Compound	Symmetry	Case	experiment	Method	Remark	Cell volume per atom [Å³/atom]
HfGaGe	Imma, no. 74	-	-	SG4	doubtful: it relaxed to a cell whose proportions differ from the given one's by over 8%	17.1
Ti2PdNiZn2In2	P-4m2, no. 115	-	-	PBEsol	-	15.4
Cu2Al3	P-3m1, no. 164	+2% [11-20] uniaxial strain	-	PBEsol	-	14.6
CaZn2GeSi	I-4m2	-	-	HSE06	-	19.1
Mg2TiRh4In	P4/mmm	-	-	r2SCAN	-	15.0
HfNb3N4	Pmmm, no. 47	-	-	LDA	-	10.5
KAlO2	P41212	-	KAlO2 (Pbca): volume 14.35 Å³/atom (diffraction)	PBEsol	-	14.6
Rb2CaMgSb2	P-4m2	-	-	r²SCAN+D3(BJ)	-	36.5
ordered Sr0.8Ca0.2Te	I4/mmm, no. 139	-	-	HSE06	-	36.6
ordered GaP0.2As0.8	I-4m2, no. 119	-	-	rev-vdW-DF2	-	23.2
Ba2Ca4P2SbAs	I4mm, no. 107	-	-	SCAN	-	37.4
Ti3S2Se4	P-3m1, no. 164	-	-	LDA	-	19.3
SrMgPdZn	R3m	-	-	r²SCAN+SOC	-	24.5
CaCo2Si2	I4/mmm, no. 139	-	-	rVV10	-	15.2
Ba2CN2Br2	C2/m, no. 12	-0.5% (001) biaxial strain	-	r2SCAN	-	26.8
ZrTi2Ni3Si3	P3m1	-	-	r2SCAN	-	14.9